Simulation summary

Compound	Space group	Case	Theory	Remark	Result	experiment
ZnCuO2	P3m1	N-for-O substitution (N_O) (site 3 of 6), 1/18 substitution	DFT-PBEsol	-	substitution energy E_sub 3.74 eV	-
Sn2Cu2AuPd (100)	I4mm	8.0-Å-thick slab	DFT-PBE	-	DOS near E_F (about ±0.2 eV) 0.367 states/eV per atom	-
YCl	R-3m	-	r2SCAN+D3(BJ)	-	volume 28.0 Å3/atom	-
Al2NbTi3C2 (11-20)	P3m1	7.7-Å-thick slab	DFT-r2SCAN	-	DOS near E_F (about ±0.2 eV) 0.608 states/eV per atom	-
YTaO4	P21	neutral Y interstitial, 24-atom cell, from the pure elements	RPBE	doubtful: it includes the strain energy of another functional's geometry	energy of formation 4.40 eV	-
half-Heusler ScNiSb	F-43m	neutral Sc-on-Ni antisite, 24-atom cell, from the pure elements	PET-OMat-S (machine-learned potential)	-	energy of formation 4.23 eV	-
MnPTe3	-	free-standing 2D crystal	DFT-PBE	-	electron spin polarization in an energy window around E_F 29.11 %; maximum atom-resolved spin moment 3.800 μ_B	-
BiNbCl	P3m1	-	DFT (LDA)	-	DOS near E_F (about ±0.2 eV) 0.566 states/eV per atom; average electron speed at the Fermi level 4.182 10⁵ m/s	-
rhombohedral Sb2Te3	R-3m	sheet, 3 layers	r2SCAN+D3(BJ)	-	cleaving energy 0.34 J m-2	-
ordered Mg0.25Cd0.25Zn0.5O	Amm2	-	DFT-PBE	-	volume 14.0 Å3/atom	-
GaS	P-6m2	free-standing 2D crystal, number of layers: 1	GLLB-SC	-	electron effective mass m* 0.55 mₑ	-
ordered GaSe0.5S0.5	P-3m1	free-standing 2D crystal, 4L	DFT (LDA)	-	cleaving energy 0.14 J m-2	-
Ag	Fm-3m	-	PET-MAD-S 1.6 (machine-learned potential)	-	volume 17.5 Å3/atom	volume = 17.06 Å³/atom (diffraction)
ordered Hf0.5Zr0.5Si	P2_1/m	-	SevenNet-0 (machine-learned potential)	-	heat of formation -0.89 eV atom⁻¹	-
InCl (001)	Cmcm	13.4-Å-thick slab	DFT-PBE	doubtful: it includes the strain energy of another functional's geometry	surface energy per unit area 0.10 J m-2	-
TaSiC2 (11-20)	R3m	8.0-Å-thick slab	DFT (LDA)	doubtful: it includes the strain energy of another functional's geometry	surface energy per unit area 2.31 J m-2	-
Sc3LiNa2N3Cl3	Cm	-	PET-MAD-S 1.6 (machine-learned potential)	-	Hill shear modulus 44.74 GPa; Hill-averaged Young's modulus 108.9 GPa; maximum phonon frequency at Γ (simulation cell) 577.6 cm^-1; alloy formation enthalpy from the R3m parent compounds NaScNCl and LiScNCl 3.419 meV per atom; ν (Hill average) 0.217; longitudinal wave speed c_L in a polycrystal 6.423 km s⁻¹	-
ZnGeO3 ilmenite (11-20)	-	5.0-Å-thick slab	DFT-r2SCAN	-	ionization potential 7.37 eV	-
MoSSe	Cm	free-standing 2D crystal, number of layers: 1	HSE06@PBE	-	calculated direct gap E_g,dir 2.136 eV	-
Si2CGe (11-20)	P3m1	5.1-Å-thick slab	DFT-PBEsol	-	DOS near E_F (about ±0.2 eV) 0.433 states/eV per atom	-
ordered Mg0.5Zn0.5O	R-3m	neutral Mg vacancy (V_Mg), 28-atom supercell	HSE06+D3(BJ)	-	calculated widest DOS gap near the Fermi level E_F 3.953 eV; calculated electronic gap between occupied and empty levels 0.000 eV; total magnetic moment per cell 2 μ_B; maximum atom-resolved spin moment 0.196 μ_B	Mg0.5Zn0.5O (alloy): band gap = 4.5 eV (film)
ordered GaSe0.875S0.125	Cm	free-standing 2D crystal, 2L	PBE+D3(BJ)	doubtful	cleaving energy 0.33 J m-2	-
LaSi2NbO8	I-4m2	-	DFT (LDA)	-	heat of formation -3.14 eV atom⁻¹	-
Al4CuW (110)	Cmme	4.5-Å-thick slab	r2SCAN+SOC	doubtful: it includes the strain energy of another functional's geometry	surface energy per unit area 1.48 J m-2	-
OsCaSrH6 (110)	F-43m	10.4-Å-thick slab	DFT-PBEsol	-	calculated direct gap E_g,dir 2.058 eV	-
Sn2PdAu (11-20)	P-3m1	8.5-Å-thick slab	r2SCAN+SOC	-	DOS near E_F (about ±0.2 eV) 0.611 states/eV per atom	-
Cd3SSeTe	P3m1	Sb-for-Te substitution (Sb_Te), (0001) biaxial strain ε_∥ = -1.5% (ordered-cell indexing), 1 of 4 sublattice sites	DFT-PBEsol	-	unit-cell edge length a 4.270 angstrom; c-axis length 10.86 angstrom; ⟨d_NN⟩ (dopant site, 4-fold coordination) 2.738 angstrom; volumetric strain based on volume per atom 0.469 %	-
In2O3 (100)	C2/m	17.4-Å-thick slab	PW91	-	conduction band minimum below the vacuum level 5.63 eV	In2O3 (Ia-3): electron affinity = 4.5 eV
Rh2O3(II)-type Al2O3 (010)	-	7.2-Å-thick slab	optB88-vdW	-	calculated direct gap E_g,dir 2.440 eV	bulk Al2O3 (α, R-3c): band gap = 8.7 eV (single crystal)
SnCs2BrI5	I4mm	Nb-for-Sn substitution (Nb_Sn), 1/4 substitution	DFT-PBEsol	doubtful: the moment doesn't fit the electron count, so bands are partly filled on this k-mesh	total magnetic moment per cell 0.500 μ_B; maximum atom-resolved spin moment 0.276 μ_B	-
lautite (CuAsS)	Pnma	(010)-oriented surface, 3.8-Å-thick slab	DFT (LDA)	-	work function 5.27 eV	-
ScAgKCsCl6	F-43m	Mg-for-Ag substitution (Mg_Ag), 1/4 substitution	DFT-r2SCAN	-	substitution energy E_sub -1.27 eV	-